{"formula": "Ag2ScZn", "sg": "P4mm", "case": "(110) slab, thickness t = 7.0 Å", "xc": "DFT (LDA)", "density of states within about 0.2 eV of the Fermi energy [states/eV per atom]": 0.723}
{"formula": "Pd14ZnAl", "sg": "P4/mmm", "case": "Ni substituting for Pd (site 1 of 5), 1 in 28", "xc": "DFT-PBEsol", "ΔE_sub [eV]": 0.4}
{"formula": "ordered Mg0.625Zn0.375O", "sg": "P2/m", "case": "neutral V_O (site 2 of 4), supercell size: 32 atoms, reference: pure elements", "xc": "r²SCAN+D4", "formation energy [eV]": 5.9}
{"formula": "Rb2Cd2OSe2", "sg": "C2/m", "case": "(010) surface, 6.4 Å film", "xc": "HISS", "theoretical direct gap Eg,dir [eV]": 2.780}
{"formula": "GePdTi", "sg": "P-6m2", "xc": "DFT-PBEsol", "minimum optical phonon frequency ω_min at the Γ point (imaginary modes negative) [cm^-1]": 88.31}
{"formula": "S2SbSc4", "sg": "Cmcm", "xc": "DFT (r2SCAN)", "V/N [A^3/atom]": 20}
{"formula": "Al2Co3Ti2", "sg": "R3m", "case": "(11-20) slab, thickness t = 5.5 Å", "xc": "PET-OMat-S (machine-learned potential)", "remark": "doubtful: the cells may differ in a second way, such as a distortion that only some of them made, so their differences needn't come from the stated change", "surface energy [J/m²]": 1.5}
{"formula": "ordered SnS1.6Se0.4", "sg": "C2/m", "case": "two-dimensional crystal, 1L nanosheet", "experiment": "bulk SnS1.6Se0.4 (alloy, P-3m1): band gap = 1.9 eV (300 K, piezoreflectance)", "xc": "HSE06+D3(BJ)", "theoretical band gap Eg [eV]": 1.8}
{"formula": "CoO2Pt delafossite", "case": "Ca_Pt, with 14.3% calcium", "xc": "BLYP", "density of states within about 0.4 eV of the Fermi energy [states/eV per atom]": 0.188}
{"formula": "Al2B5N7", "sg": "Cm", "case": "neutral V_B (site 2 of 3), supercell of 42 atoms", "xc": "hybrid DFT (HSE06)", "theoretical maximum gap around the Fermi energy [eV]": 1.607, "theoretical HOMO-LUMO energy gap ΔEHL [eV]": 1.572, "total spin magnetic moment of the cell [μ_B]": 1, "largest on-site spin moment [μ_B]": 0.514}
{"formula": "ClCuIn2Se3", "sg": "Cm", "xc": "DFT (LDA)", "remark": "doubtful: it includes the strain energy of another functional's geometry", "ΔHf [eV/atom]": -0.5}
{"formula": "B8MnW3", "sg": "Pm", "xc": "DFT (LDA)", "density of states within about 0.4 eV of the Fermi energy [states/eV per atom]": 0.403, "largest on-site spin moment [μ_B]": 0.000}
{"formula": "AgCaPd", "sg": "Imma", "xc": "HSE12", "V/N [A^3/atom]": 21}
{"formula": "Ba9SrCa2", "sg": "P4/mmm", "case": "neutral O interstitial, 24-atom cell", "xc": "WC", "density of states within about 0.4 eV of the Fermi energy [states/eV per atom]": 1.062}
{"formula": "ordered ZnS0.75Te0.25", "sg": "Cm", "xc": "DFT (r2SCAN)", "photon energy at which the absorption coefficient reaches 10 μm⁻¹ [eV]": 3.507, "R(589 nm) [%]": 20.88, "optical constant n at 589 nm": 2.682, "589 nm extinction coefficient": 0.026, "optical constant n at 193 nm": 2.317, "193 nm extinction coefficient": 2.493}
{"formula": "CFSr", "sg": "C2/m", "case": "(010) slab, thickness t = 6.1 Å", "xc": "hybrid DFT (HSE06)", "theoretical band gap Eg [eV]": 4.3}